Simulation summary

## zinc-blende AlP in F-43m, neutral phosphorus antisite on the aluminum site (PAl), 32 atoms/cell
HSE06 results
computed width of the largest electronic gap close to E<sub>F</sub>: 1.360 eV
computed energy of the lowest unoccupied state relative to the highest occupied state: 0.408 eV
observed: undoped AlP (F-43m): band gap 2.45 eV (300 K, indirect absorption edge)

## Cu3Al in P4/mmm, neutral Cu-on-Al antisite, 32-atom cell, Cu-rich
PET-OMat-S (machine-learned potential) results
formation enthalpy: 0.0 eV

## TiAu<sub>2</sub> in I4/mmm
PBEsol results
mean atomic volume: 16 A^3/atom
observed: volume 16.74 Å³/atom (diffraction)

## SnGeO4 in Cmmm, (100) surface, 9.7 Å film
PBE results
computed minimum direct band gap: 0.690 eV

## (100) LiAg<sub>2</sub>Br<sub>3</sub> surface in Cmmm, 8.4 Å thick film
HSE06 results
computed minimum direct band gap: 3.262 eV

## TiCrH in Amm2, (110) surface, 8.7 Å film
PBE results
remark: doubtful: it includes the strain energy of another functional's geometry
surface energy per unit area: 2.3 J m⁻²

## (111) Cu<sub>3</sub>Ni surface in Pm-3m, 4.1 Å thick film
PBE results
work function: 4.8 eV

## 1T-SnSe<sub>2</sub> in P-3m1, isolated sheet, N = 4 layers
PBE+D3(BJ) results
computed minimum direct band gap: 0.883 eV
observed: bulk SnSe2 (CdI2 type, P-3m1): smallest direct gap 1.97 eV (single crystal, 77 K, allowed direct transitions, optical absorption edge)

## ordered GaSe<sub>0.5</sub>S<sub>0.5</sub> in P-6m2, substitutional bromine impurity at the selenium site (BrSe), 1/8 substitution
LDA results
remark: doubtful: it includes the strain energy of another functional's geometry
ΔE<sub>sub</sub>: 0.7 eV

## Al3Ag in Pm-3m
EAM (force field) results
mean atomic volume: 17 A^3/atom

## ordered WGe<sub>0.25</sub>Si<sub>1.75</sub> in Amm2, neutral silicon monovacancy (VSi) (site 4 of 5), 36 atoms/cell
r2SCAN results
mean outward displacement of first-shell atoms from the defect site: -0.029 Å
maximum host-atom displacement: 0.174 Å

## ilmenite-type ZnSnO3 in R-3
PBEsol+D3(BJ) results
remark: doubtful: it includes the strain energy of another functional's geometry
formation enthalpy: -1.6 eV per atom

## Ta<sub>4</sub>Cr<sub>3</sub>WN<sub>8</sub> in P-6m2
MS2 results
remark: doubtful: it includes the strain energy of another functional's geometry
formation energy referenced to the P-6m2 phases of TaWN<sub>2</sub> and TaCrN<sub>2</sub>: -52.89 meV atom⁻¹

## TiSi2, (001) film, about 7 Å thick, with Ni for the outermost Si
PBEsol results
work function: 4.0 eV

## KO4Br in I41/a, Na substituting for K, 1 in 4
PBEsol results
ΔE<sub>sub</sub>: 0.7 eV

## ordered InTe<sub>0.25</sub>Se<sub>0.25</sub>S<sub>0.5</sub> in P3m1, neutral tellurium monovacancy (VTe), vs. pure elements, 32 atoms/cell
PBE+D3(BJ) results
formation enthalpy: 1.3 eV

## In2Sb2SeTe5 in Cm, (010) surface, 6.4 Å film
PBE results
E<sub>vac</sub> − E<sub>CBM</sub>: 4.3 eV

## (110) Ru<sub>2</sub>PtNi surface in P4mm, 7.6 Å thick film
PBEsol results
near-Fermi-level density of states (DOS, window half-width ≈ 0.2 eV): 1.359 states/eV per atom

## Fe3Co in Cmmm, (010) surface, 4.0 Å film
PBEsol results
magnetization M: 2.4 μB/atom

## MoSn<sub>2</sub> in P6<sub>2</sub>22, neutral tin monovacancy (VSn), 27 atoms/cell
r2SCAN results
remark: doubtful: the moment doesn't fit the electron count, so bands are partly filled on this k-mesh
total spin magnetic moment of the cell: 1.667 μ_B
largest local magnetic moment (spin contribution): 0.306 μ_B

## AgCu<sub>4</sub>Al<sub>5</sub> in Cm, neutral copper monovacancy (VCu) (next to 2 Ag, 7 Al and 3 Cu), vs. pure elements, 30 atoms/cell
PBE results
remark: doubtful: it includes the strain energy of another functional's geometry
formation enthalpy: 0.8 eV

## PbMgSeTe in R3m, substitutional bismuth impurity at the lead site (BiPb), 1/7 substitution
r2SCAN results
ΔE<sub>sub</sub>: 1.6 eV

## (100) tetragonal WO<sub>3</sub> surface in P4/ncc, 5.3 Å thick film
PBEsol results
E<sub>vac</sub> − E<sub>CBM</sub>: 5.7 eV
observed: WO3 (P21/c): electron affinity 6.4 eV

## hexagonal Y2O2S in P-3m1, (11-20) surface, 7.5 Å film
HSE06@PBE results
E<sub>vac</sub> − E<sub>CBM</sub>: 1.5 eV